First-principles data

r2SCAN run on C3Si5 (space group R3m) finished: ΔE_f = 0.2 eV/atom
PBEsol run on PdCo3 (space group #187) finished: ΔE_f = 0.1 eV/atom
PBE run on Zn3SSeTe (space group P3m1) finished: ΔE_f = -0.6 eV/atom
LDA run on CdIn2SnO6 (space group #187) finished: ΔE_f = -1.6 eV/atom
PBEsol run on MnFe2Co3 (space group #47) (remark: doubtful) finished: ΔE_f = 0.0 eV/atom
rSCAN run on AgScV2O6 (space group P4/mmm) (remark: doubtful: it includes the strain energy of another functional's geometry) finished: ΔE_f = -2.4 eV/atom
PBE run on TaVSi4 (space group #3) finished: ΔE_f = -0.5 eV/atom
PET-OMat-S (machine-learned potential) run on Ni12LiAl3 (space group #123) finished: ΔE_f = -0.3 eV/atom
rev-vdW-DF2 run on Ge2Ga2O5 (space group #164) finished: ΔE_f = -1.3 eV/atom
PBEsol run on InGa2Sb3 (space group #44) (remark: doubtful: it includes the strain energy of another functional's geometry) finished: ΔE_f = -0.1 eV/atom
PBEsol run on BaSr2Hf3O9 (space group #123) finished: ΔE_f = -3.5 eV/atom
LDA run on ZrMnCu2 (space group #99) (remark: doubtful: it includes the strain energy of another functional's geometry) finished: ΔE_f = 0.2 eV/atom
PBEsol run on rhombohedral KNbO3 (space group R3m) finished: ΔE_f = -2.6 eV/atom [experimental value: KNbO3 (orthorhombic perovskite, Amm2): formation enthalpy = -1336 kJ/mol (powder, 298 K, oxide melt solution calorimetry with thermochemical cycle)]
r²SCAN+D3(BJ) run on Sr4In2PN (space group #38) finished: ΔE_f = -0.7 eV/atom
r2SCAN run on Ta2Nb4AsP5 (space group #8) finished: ΔE_f = -1.0 eV/atom
rev-vdW-DF2 run on SnGe5N8 (space group #166) finished: ΔE_f = 0.0 eV/atom
PBE run on RbMo2O6 (space group Fd-3m) (remark: doubtful: it includes the strain energy of another functional's geometry) finished: ΔE_f = -2.1 eV/atom
LAK run on LiAlHf2O6 (space group Pmm2) (remark: doubtful: it includes the strain energy of another functional's geometry) finished: ΔE_f = -3.2 eV/atom
PBE run on Nb3AlC2 (space group #194) finished: ΔE_f = -0.6 eV/atom
PBEsol run on ZrNi5 (space group #216) finished: ΔE_f = -0.3 eV/atom [experimental value: formation enthalpy = -209.9 kJ/mol (powder, calorimetry)]
PBEsol run on Ta3Nb3C2As4 (space group #164) finished: ΔE_f = -0.3 eV/atom
PBEsol run on SrAl2HfO6 (space group #44) (remark: doubtful: it includes the strain energy of another functional's geometry) finished: ΔE_f = -3.1 eV/atom
PBEsol run on TiSiO4 (space group Ima2) finished: ΔE_f = -2.9 eV/atom
LDA run on BaCa2As2 (space group #36) (remark: doubtful: it includes the strain energy of another functional's geometry) finished: ΔE_f = -1.2 eV/atom
r2SCAN run on Pt2Pd2GeSi3 (space group Pm) finished: ΔE_f = -0.6 eV/atom
PBE+D3(BJ) run on Cs5NaSe3 (space group #189) (remark: doubtful: it includes the strain energy of another functional's geometry) finished: ΔE_f = -1.0 eV/atom
PBE run on germanium monosulfide (space group #194) (remark: doubtful: it includes the strain energy of another functional's geometry) finished: ΔE_f = -0.1 eV/atom [experimental value: GeS (orthorhombic, Pnma): formation enthalpy = -69 kJ/mol]
PW91 run on Ti4Cr2CN (space group P-3m1) (remark: doubtful: it includes the strain energy of another functional's geometry) finished: ΔE_f = -0.5 eV/atom
r2SCAN run on Zr3Bi (space group #194) finished: ΔE_f = -0.2 eV/atom
PBEsol run on CoAl6 (space group #139) finished: ΔE_f = -0.2 eV/atom
WC run on CoRu3GeSi3 (space group #6) (remark: doubtful: it includes the strain energy of another functional's geometry) finished: ΔE_f = -0.5 eV/atom
PBEsol run on Ni4GeSi (space group #12) finished: ΔE_f = -0.3 eV/atom